Calculated properties

## YPt₂Ni₃ (P6/mmm, #191)
hybrid DFT (HSE06) results
calculated band gap E_g: 0.00 eV

## Sc₅Pd₄Al, (101) surface slab, about 10 Å thick ({510} on the underlying cubic axes)
hybrid DFT (HSE06) results
calculated band gap E_g: 0.00 eV

## Hf₄AlP(1 0 0) slab (I422, #97), 13.1 Å film
hybrid DFT (HSE06) results
calculated band gap E_g: 0.00 eV

## PtPd3Te5Se3 (P1)
rev-vdW-DF2 results
calculated band gap E_g: 0.00 eV

## SrCuGaN (P4/nmm, #129)
OFR2 results
calculated band gap E_g: 0.00 eV

## Ta₂Co₃Sn(101̄0) slab (P6₃/mmc, #194), 4.3 Å film
r²SCAN+rVV10 results
calculated band gap E_g: 0.00 eV

## RhPtGe₂(0 1 0) slab (Pmn2₁, #31), 16.6 Å film
HSE03 results
calculated band gap E_g: 0.00 eV

## Sc₄HfN₄(101̄1) slab (R3̄m, #166), 8.2 Å film
HSE03 results
calculated band gap E_g: 0.00 eV

## Ag₇Al (I4/mmm, #139)
r²SCAN+SOC results
calculated band gap E_g: 0.00 eV

## Zr₄Co₃Rh₃Ni₆ (Fmmm, #69)
PBEsol+DMFT results
calculated band gap E_g: 0.00 eV

## BaMgAuGa₂ (Imm2, #44)
MS-PBEl results
calculated band gap E_g: 0.00 eV

## Sc4SiGe3O14 (P1)
hybrid DFT (HSE06) results
calculated band gap E_g: 6.33 eV

## CoNiCu₃ (R3m, #160)
DFT (PBEsol) results
calculated band gap E_g: 0.00 eV

## BaSe (Pm-3m)
WC results
calculated band gap E_g: 1.16 eV
experiment: BaSe (NaCl type, Fm-3m): band gap = 3.42 eV (single crystal, 2 K, indirect, X conduction band to Γ valence band)

## Hg₄Zn₂Se₃Te₂S (Cm, #8)
hybrid DFT (HSE06) results
calculated band gap E_g: 0.00 eV

## Pt2PdGe (C2/m)
HISS+SOC results
calculated band gap E_g: 0.00 eV

## Ba₂Sr₆Mg (Immm, #71)
AM05 results
calculated band gap E_g: 0.00 eV

## Rb₂VSe₅(0 0 1) slab (C2, #5), 9.8 Å film
hybrid DFT (HSE06) results
remark: not the ground state; doubtful: the cell isn't fully relaxed
calculated band gap E_g: 0.87 eV

## Nb3SeS (Cmcm)
MS2 results
calculated band gap E_g: 0.00 eV

## Ba₂Rh (P3̄m1, #164)
hybrid DFT (HSE06) results
calculated band gap E_g: 0.00 eV

## K₂CdSiTe₄, (100) surface slab, about 13 Å thick (on the ordered crystal's own axes), with S for the outermost Te
DFT (LDA) results
calculated band gap E_g: 1.60 eV

## Cu₂GeSeTe₂ (Imm2, #44)
HSE12s results
calculated band gap E_g: 0.00 eV

## KTlO₂(112̄0) slab (R3̄m, #166), 3.4 Å film
hybrid DFT (HSE06) results
calculated band gap E_g: 2.93 eV

## PrRh2Si2 (I4/mmm)
HSE12s results
calculated band gap E_g: 0.00 eV
experiment: band gap = 0 eV (a metal, no gap)

## K2Fe2AlGaH12 (C2)
hybrid DFT (HSE06) results
calculated band gap E_g: 3.53 eV

## Co₂Pt₂Ni₃(1 0 0) slab (C2/m, #12), 8.0 Å film
PBEsol+DMFT results
calculated band gap E_g: 0.00 eV

## Cr2Te2BrI (Pmm2), sheet, 2 layers
HSE06+D3(BJ) results
calculated band gap E_g: 0.00 eV

## Mn6FeCo5 (Immm), (001) surface, 5.9 Å film
DFT (r2SCAN) results
calculated band gap E_g: 0.00 eV

## Pb5S3SeTe (Imm2), (100) surface, 8.5 Å film
HISS+SOC results
calculated band gap E_g: 0.82 eV

## VNbO4 (Cmm2)
r²SCAN+SOC results
calculated band gap E_g: 0.00 eV

## AgAl(1 0 0) slab (P4/nmm, #129), 8.6 Å film
DFT (r2SCAN) results
calculated band gap E_g: 0.00 eV

## Na₅InO₄(0 1 0) slab (Pmmn, #59), 3.8 Å film
hybrid DFT (HSE06) results
calculated band gap E_g: 2.00 eV